Simulation summary

- trigonal zirconium molybdate (P3̄m1, No. 164), Cu replacing Mo (CuMo), 16.7% Cu: HSE06+D3(BJ) (remark: doubtful) computed largest energy gap near the Fermi level 1.692 eV
- cubic ZrAg₂In (Fm3̄m, No. 225), (110)-oriented surface, 9.5 Å film: PBEsol electronic density of states near the Fermi level (within about 0.2 eV) 0.671 states/eV per atom
- tetragonal Pt₄Ag₅ (I4/mmm, No. 139): r2SCAN cell volume per atom 16 Å3/atom
- NaCuC2 (P4/mmm), (110) surface, 10.5 Å film: MACE-MPA-0 (machine-learned potential) γ_surf 0.4 J/m2
- orthorhombic Cr₂Pd₆Ni (Fmmm, No. 69), (001)-oriented surface, 11.6 Å film: r2SCAN (remark: not the ground state) electronic density of states near the Fermi level (within about 0.2 eV) 1.123 states/eV per atom, electron spin polarization in an energy window around EF 27.11 %, max. atomic spin moment ms 3.565 μ_B
- monoclinic Zn₂Sn₂PAs₃ (C2, No. 5), Ge replacing P (GeP), 1 in 4: LDA computed gap between the highest occupied and lowest unoccupied levels 0.000 eV
- triclinic In₃Al₃P₂Sb₄ (P1, No. 1), neutral P monovacancy (VP) (next to 2 Al and 2 In), 24-atom cell, from the pure elements: r2SCAN+D3(BJ)-ATM (remark: doubtful) formation enthalpy 2.7 eV
- monoclinic In₃Ga₂P₅ (C2, No. 5): DD-RSH-CAM computed largest energy gap near the Fermi level 1.803 eV, computed gap between the highest occupied and lowest unoccupied levels 1.803 eV
- orthorhombic CrSeI (Pmmn, No. 59), nanosheet, 2 layers: rVV10 cleavage energy 0.3 J/m2
- ScAu (Pm-3m), (110) surface, 14.2 Å film: HSEsol electronic density of states near the Fermi level (within about 0.2 eV) 0.636 states/eV per atom
- monoclinic ScInTe₃ (Cc, No. 9): HSE06 computed largest energy gap near the Fermi level 1.163 eV, computed gap between the highest occupied and lowest unoccupied levels 1.163 eV
- orthorhombic Cs₂MnSe₂ (Ibam, No. 72), neutral interstitial F atom (Fᵢ), 30-atom cell: TASK (remark: not the ground state) net spin magnetic moment per cell 28.99 μ_B, max. atomic spin moment ms 4.511 μ_B
- Sc5SiSe4 (I4/m), (100) surface, 12.8 Å film: optB88-vdW electronic density of states near the Fermi level (within about 0.2 eV) 0.603 states/eV per atom
- ZrTiCoPd, (110)-cut slab, about 8 Å thick (on the ordered crystal's own axes), with Ir for the outermost Co: optB88-vdW E_vac − EF 3.8 eV
- rhombohedral LaYGeSe (R3m, No. 160), (112̄0)-oriented surface, 4.2 Å film: HSE06 computed bandgap energy 0.9 eV
- orthorhombic Zr₃SiN (Cmcm, No. 63), (100)-oriented surface, 3.4 Å film: HSE06 E_vac − EF 3.2 eV
- Ag2PdSn (P-6m2), (11-20) surface, 6.0 Å film: PET-OMAD-S (machine-learned potential) γ_surf 0.7 J/m2
- rhombohedral Ca₂Pd₃Ag (R3̄m, No. 166): LDA enthalpy of formation -0.6 eV atom⁻¹
- orthorhombic Rb₂PdCl₃I (Amm2, No. 38): PBEsol enthalpy of formation -1.4 eV atom⁻¹
- orthorhombic Ca₂MgNi₂ (Immm, No. 71): WC electronic density of states near the Fermi level (within about 0.2 eV) 0.491 states/eV per atom
- orthorhombic Cd₂STe (Pmn2₁, No. 31), (100)-oriented surface, 8.7 Å film: r2SCAN+D3(BJ) γ_surf 0.4 J/m2
- TaPt2Si3, (010) film, about 9 Å thick (on the ordered crystal's own axes), with V for the outermost Ta: LDA electronic density of states near the Fermi level (within about 0.2 eV) 0.541 states/eV per atom
- orthorhombic Sc₂NiAs (Amm2, No. 38), (010)-oriented surface, 9.1 Å film: r2SCAN+rVV10 γ_surf 1.9 J/m2
- Pd3AuTe8 (C2/m), neutral Pd vacancy (site 2 of 2), 36-atom cell, from the pure elements: HSE06 (remark: doubtful: it includes the strain energy of another functional's geometry) formation enthalpy 1.7 eV
- Sc2Ir3Zn (P-3m1), (11-20) surface, 13.3 Å film: optB86b-vdW E_vac − EF 4.6 eV
- tetragonal SrLaSi₄ (I4̄m2, No. 119), (100)-oriented surface, 8.7 Å film: r2SCAN+SOC E_vac − EF 3.3 eV
- Zn3Ta2O8 (C2/c), In substituting for Zn (site 1 of 2), 1 in 6: r2SCAN computed largest energy gap near the Fermi level 3.316 eV, computed gap between the highest occupied and lowest unoccupied levels 0.000 eV; vs measured: undoped Zn3Ta2O8 (C2/c): band gap 4.5 eV (powder, UV-Vis diffuse reflectance)
- monoclinic Ga₇P₃AsSb₃ (Cm, No. 8), neutral Ga monovacancy (VGa) (site 7 of 7), 42-atom cell, from the pure elements: PBEsol formation enthalpy 2.0 eV
- tetragonal AgFe₂GaTe₄ (I4̄2m, No. 121), Li replacing Fe (LiFe), 1 in 8: PBEsol (remark: doubtful: the moment doesn't fit the electron count, so bands are partly filled on this k-mesh) electronic density of states near the Fermi level (within about 0.4 eV) 0.634 states/eV per atom, electron spin polarization in an energy window around EF -10.07 %, net spin magnetic moment per cell 4.061 μ_B, max. atomic spin moment ms 2.997 μ_B
- orthorhombic InGaSSe (Pmn2₁, No. 31), (100)-oriented surface, 11.7 Å film: HSE06 computed bandgap energy 2.0 eV
- Sc3RuGa2Zn3 (P-62m): HSE06 cell volume per atom 18 Å3/atom
- HfW3N2 (P4mm), F substituting for N (next to 4 Hf and 2 W), 1 in 8: vdW-DF (remark: doubtful: it includes the strain energy of another functional's geometry) substitutional energy 0.9 eV